DFT results

crystal & symmetry & case & functional & remark & result & expt. \\
\hline
Cr2Te3 & P-31c & - & r²SCAN & - & density of states within about 0.4 eV of the Fermi level 0.244 states/eV per atom; spin polarisation near the Fermi level 72.92 %; largest spin moment on one atom 3.360 μB & ordered moment 2.1 μB (for Cr, neutron diffraction) \\
Ge2N2O & Cmc21 & +1.5% biaxial strain in the (001) plane & PBE+D3 & doubtful & hole mass (harmonic mean over directions) 1.668 m_e & - \\
MnFe2Ge & Fm-3m & - & GGA-PBE & not the ground state; without LO-TO splitting & highest zone-center phonon 264 cm-1 & - \\
WC-type NbN & - & on the lattice of WN & GGA-PBEsol & - & lowest optical phonon at the zone centre (negative if imaginary) 562.7 cm⁻¹ & - \\
RhCuAl4 & P4/mmm & at 5 GPa & GGA-PBEsol & - & volume 16 Å³/atom & - \\
Sc4AlN5 & C2/m & +2% biaxial strain in the (010) plane & GGA-PBE & - & longest distance from Sc to its first shell of neighbours 2.345 Å; strain normal to the (010) plane -0.839 % & - \\
CaTaO3 & Pm-3m & - & GGA-PBEsol & - & lowest optical phonon at the zone centre (negative if imaginary) -83.79 cm⁻¹ & - \\
MgZnSe2 & P3m1 & - & GW (G₀W₀@PBEsol) & - & computed smallest direct gap 2.821 eV & - \\
HfZrO4 & P-4m2 & - & r²SCAN & - & computed band gap 4.8 eV & - \\
galena (PbS) & Fm-3m & - & PET-MAD-S 1.6 (machine-learned potential) & - & volume 27 Å³/atom & volume 25.98 Å³/atom (200 K, diffraction) \\
SnSi2O6 & C2 & -1.2% biaxial strain in the (100) plane & HSE06@PBE & - & computed band gap 5.2 eV & - \\
W2MoC3 & P-6m2 & - & PET-OMat-S (machine-learned potential) & - & shear modulus (Hill average) 252.4 GPa; Young's modulus (Hill average) 615.8 GPa; elastic constant C11 667.9 GPa; elastic constant C12 197.5 GPa; elastic constant C13 171.2 GPa; elastic constant C33 900.3 GPa & - \\
GaTaCGe & P3m1 & - & PET-OMat-S (machine-learned potential) & - & volume 16 Å³/atom & - \\
MnNiO2 & P3m1 & - & GGA-PBE & doubtful & density of states within about 0.4 eV of the Fermi level 0.763 states/eV per atom; spin polarisation near the Fermi level -13.23 % & - \\
In2GaNAs2 & Imm2 & - & WC & - & density of states within about 0.2 eV of the Fermi level 0.111 states/eV per atom & - \\
Cu2NiBi & Fm-3m & - & optB88-vdW & - & density of states within about 0.2 eV of the Fermi level 0.376 states/eV per atom; mean Fermi velocity 6.025 10⁵ m/s & - \\